Computed values

With PET-OMAD-S (machine-learned potential), we obtain for M'-YTaO4 in P2/c (+2.4% biaxial strain in the (010) plane) an average volume per atom of 12.4 Å3/atom. Experiment gives unstrained YTaO4 (P2/c) a volume of 12.22 Å³/atom (diffraction).
Calculations on Fe₂O₃ in #167 ((0001) in-plane biaxial strain of -4.5%) with DFT (PBEsol) yield a cell length a of 4.500 angstrom, a lattice constant c of 13.96 angstrom, a density ρ of 6.501 g/cm^3, a mean nearest-neighbour distance of 1.844 angstrom, a shortest Fe–neighbor distance in the first coordination shell of 1.844 angstrom and a longest Fe–neighbour distance in the first coordination sphere of 1.934 angstrom. In the lab, unstrained Fe2O3 (hematite, R-3c) shows a density of 5.26 g/cm³ (specific gravity).
Calculations on LiAg₃Cl₄ in #12 ((001) in-plane biaxial strain of -1.5%) with PBE+D3(BJ) (remark: doubtful: the differences between the cells may be largely numerical noise or rounding) yield an electron band mass of 0.31 m_0.
With HSE06@PBE, we obtain for GeO2 in P6422 a computed band gap of 5.13 eV. As measured, GeO2 (rutile, P42/mnm) has a band gap of 4.68 eV.
With SevenNet-l3i5 (machine-learned potential), we obtain for RbSbF₆ in #148 (at the lattice parameters of CsSbF₆) a lowest zone-center optical phonon frequency (negative if imaginary) of 30.40 cm-1.
With MACE-MPA-0 (machine-learned potential), we obtain for HfZr₂SnS₈ in #82 an average volume per atom of 21.0 Å3/atom.
Calculations on a free-standing 2D crystal of SnPt₄Se₁₀ (in-plane strain: +2%, biaxial) with DFT (PBEsol) yield an electron affinity χ of 4.49 eV.
With r2SCAN meta-GGA, we obtain for L11 CuPt in R-3m a density of states within about 0.2 eV of the Fermi energy of 0.387 states/eV per atom and a mean Fermi velocity ⟨vF⟩ of 8.027 10⁵ m/s.
Calculations on H₂Sb₂HfO₆ in #164 with LDA+U yield an electron band mass of 0.52 m_0.
With B3PW91, we obtain for ZnSe (uniaxial strain ε = +2% along [111]) a computed band gap of 2.43 eV. As measured, unstrained ZnSe (zincblende, F-43m) has a band gap of 2.82 eV (direct).
Calculations on Ge₂Sb₂Se₂Te₃ in #8 ((001) in-plane biaxial strain of -2.4%) with DFT (PBEsol) yield a cell length a of 12.75 angstrom, a lattice parameter b of 5.698 angstrom, a lattice constant c of 9.147 angstrom, a density ρ of 6.360 g/cm^3, a mean nearest-neighbour distance of 2.721 angstrom and a shortest Sb–neighbor distance in the first coordination shell of 2.814 angstrom.
Calculations on NaLiAu2Te2 in P-3m1 with PET-OMat-S (machine-learned potential) yield a lowest zone-center optical phonon frequency (negative if imaginary) of -70.28 cm-1.
Calculations on V₄FeS₈ in #216 with SCAN (remark: doubtful: it includes the strain energy of another functional's geometry) yield an enthalpy of formation of -1.04 eV per atom.
Calculations on GaAs (uniaxial strain ε = +4.5% along [110]) with MACE-MPA-0 (machine-learned potential) yield an average volume per atom of 24.1 Å3/atom. In the lab, unstrained GaAs (F-43m) shows a volume of 22.59 Å³/atom (diffraction).
Calculations on TaIrCoAl in #99 with DFT (PBEsol) yield a C13 of 182.7 GPa, a C33 of 358.9 GPa, a C44 of 137.7 GPa, a Drude plasma energy ħω_p averaged over directions of 5.396 eV, an intraband plasma frequency ωp (E ∥ ab) of 5.243 eV and an intraband plasma frequency ωp (E ∥ c) of 5.688 eV.
Calculations on Al4PAs3 in Pmm2 with DFT (PBEsol) (remark: doubtful) yield a static dielectric constant κ of 11.3.